Within DFT-r2SCAN, γ-molybdenum monocarbide is found to have a resistivity times mean free path, ρλ (in the basal plane) of 16.15 10⁻¹⁶ Ω m² and a resistivity times mean free path, ρλ (along c) of 20.07 10⁻¹⁶ Ω m².
antifluorite magnesium germanide (#225) was studied in PET-OMAD-S (machine-learned potential), where its volume equals 21.4 Å³/atom.
Cu2O (Pn-3m) (at 4 GPa) was studied in DFT-PBEsol (remark: without LO-TO splitting), where its highest zone-center phonon equals 686 cm-1. Measurements on Cu2O (cuprite, Pn-3m) at ambient pressure find a highest zone-centre phonon of 605 cm⁻¹ (single crystal, infrared reflectance with Kramers-Kronig transformation).
Within PBE+D3(BJ), CdH$_2$O$_2$ (#164) is found to have an elastic constant C13 of 22.66 GPa, an elastic constant C33 of 54.48 GPa, an elastic constant C44 of 17.57 GPa and a Poisson's ratio (Hill average) of 0.291.
NiAs-type SnCu was studied in PET-MAD-S 1.6 (machine-learned potential), where its bulk modulus equals 76 GPa.
Within DFT-PBEsol, LuAuGe (#186) (fixed LaAuGe cell) is found to have a resistivity times mean free path, ρλ (along c) of 33.57 10⁻¹⁶ Ω m².
Within r2SCAN+D3(BJ), B2NP (Cm) (+0.75% uniaxial strain along [010]) (remark: doubtful) is found to have a uniaxial stress, positive in tension of 4.182 GPa.
Within DFT-PBE, LaRu2P2 (I4/mmm) (on the lattice of LaRu2Si2) is found to have a density of states within about 0.2 eV of the Fermi level of 0.466 states/eV per atom.